Computed values

- LiSr2NS (P4/mmm): DFT (LDA) volume 19.6 Å³ per atom
- VB2 (vanadium diboride) (R-3m, no. 166): BEEF-vdW volume 8.4 Å³ per atom [lab value: VB2 (P6/mmm): volume 7.93 Å³/atom (295 K, diffraction)]
- MgAu4Sn (F-43m, no. 216): DFT (r2SCAN) volume 19.8 Å³ per atom
- Lu2PtAg (P4/mmm, no. 123): PET-OMat-S (machine-learned potential) volume 21.4 Å³ per atom
- Hf2ZrZn3Al6 (C2/m, no. 12): hybrid DFT (HSE06) volume 16.7 Å³ per atom
- GaBP2 (P3m1), +3% biaxial strain in the (0001) plane: hybrid DFT (HSE06) volume 16.6 Å³ per atom
- RbAu2SbSe4 (I222, no. 23), under an applied pressure of 1.5 GPa: PET-OMat-S (machine-learned potential) volume 30.6 Å³ per atom
- BaS3 (P-421m), +0.5% biaxial strain in the (001) plane: DFT-PBEsol volume 23.9 Å³ per atom [lab value: unstrained BaS3 (P21212): volume 24.16 Å³/atom (diffraction)]
- SrBe2PAs (I4mm): DFT (r2SCAN) volume 17.7 Å³ per atom
- WPtNi2 (I-4m2, no. 119): EAM (force field) volume 13.1 Å³ per atom
- InNi2Sn (P4/mmm): SCAN+rVV10 volume 14.9 Å³ per atom
- Ca2Zn4S2TeSe3 (C2, no. 5): DFT-PBEsol volume 25.7 Å³ per atom
- Al5PN2Sb2 (Imm2): PET-OMat-S (machine-learned potential) volume 18.6 Å³ per atom
- ordered Cs0.5Li0.5Cl (P4/nmm, no. 129): DFT (r2SCAN) volume 28.4 Å³ per atom
- PbCdSTe (R3m): PET-OMAD-S (machine-learned potential) volume 31.9 Å³ per atom
- Na4HgSb2 (R-3m, no. 166): PET-OMAD-S+D3(BJ) (machine-learned potential) volume 30.7 Å³ per atom
- HfZr2 (P6/mmm, no. 191), (0001)-plane biaxial strain: -1.5%: TM volume 21.8 Å³ per atom
- ordered MgSe0.5S0.5 (P-4m2, no. 115), SL with (m, n) = (1, 1): PET-OMat-S (machine-learned potential) volume 25.0 Å³ per atom
- ordered Ge0.7Si0.3 (Imm2, no. 44): DFT (r2SCAN) volume 21.9 Å³ per atom
- CdBeZn2O4 (I-42m, no. 121): hybrid DFT (HSE06) volume 11.2 Å³ per atom
- BeZnSi2As4 (I-4, no. 82): PET-MAD-S 1.6 (machine-learned potential) volume 20.2 Å³ per atom
- Pb2Zn2STe2Se (Pm): DFT (r2SCAN) volume 29.3 Å³ per atom
- Zr2VB4 (Immm), +2.4% biaxial strain in the (001) plane: optB88-vdW volume 11.4 Å³ per atom
- Y3Au2Ga (P4/mmm, no. 123): r2SCAN+SOC volume 22.9 Å³ per atom
- V2Pd5Pt (I4/mmm, no. 139): SevenNet-0 (machine-learned potential) volume 14.9 Å³ per atom
- Ba2TlTaO6 (Fm-3m, no. 225), under uniaxial strain of -0.8% in the [001] direction: hybrid DFT (HSE06) volume 14.8 Å³ per atom
- CuAuS4Cl2 (C2, no. 5): rVV10 volume 24.1 Å³ per atom
- Ti3WPd2 (Cmmm): DFT (LDA) volume 14.9 Å³ per atom
- In5GaAs2Sb4 (C2, no. 5), (001)-plane biaxial strain: +1.5%: HISS volume 31.6 Å³ per atom
- MnNi5 (Cmmm): HISS (remark: doubtful) volume 12.6 Å³ per atom
- WTiMoS6 (P3m1): HSE06+D3(BJ) volume 17.0 Å³ per atom
- SrYGa4 (F-43m): r2SCAN+D3(BJ) volume 20.4 Å³ per atom